C14 Laves phase TiFe2 (P63/mmc): calculated and measured properties

Lattice constant c. Calculations give 7.628 Å with PBEsol, 7.776 Å with PBE and 7.553 Å with LDA. In the lab it is 7.79 Å (MgZn2 type (C14)), 7.761 Å (MgZn2 type, X-ray diffraction) and 7.76 Å (MgZn2 type).

Bulk modulus. Calculations give 146 GPa with r²SCAN. In the lab it is 193 GPa (powder, energy-dispersive XRD in diamond anvil cell).

Volume. Calculations give 12.67 Å³/atom with PET-OMat-S (machine-learned potential), 13.27 Å³/atom with EAM (force field), 13.3 Å³/atom with r²SCAN, 11.47 Å³/atom with LDA, 12.9 Å³/atom with MACE-MPA-0 (machine-learned potential), 12.74 Å³/atom with PBE, 11.82 Å³/atom with PBEsol and 12.52 Å³/atom with SevenNet-l3i5 (machine-learned potential). In the lab it is 13.00 Å³/atom (diffraction).

Formation energy. Calculations give -0.295 eV/atom with PBE, -0.211 eV/atom with r²SCAN, -0.336 eV/atom with PBEsol, -0.335 eV/atom with SevenNet-l3i5 (machine-learned potential) and -0.292 eV/atom with PET-OMat-S (machine-learned potential). Measurements give -87.4 kJ/mol, or -0.302 eV/atom (formation enthalpy, hexagonal, 298 K), -87.446 kJ/mol, or -0.30211 eV/atom (formation enthalpy, 298 K) and -81.6 kJ/mol, or -0.2819 eV/atom (formation enthalpy, 298 K, solution calorimetry in liquid Al).

Lattice constant a. Calculations give 4.635 Å with PBEsol, 4.587 Å with LDA and 4.783 Å with PBE. In the lab it is 4.769 Å (C14 (MgZn2 type), 298 K), 4.76 Å (hP12) and 4.785 Å (C14).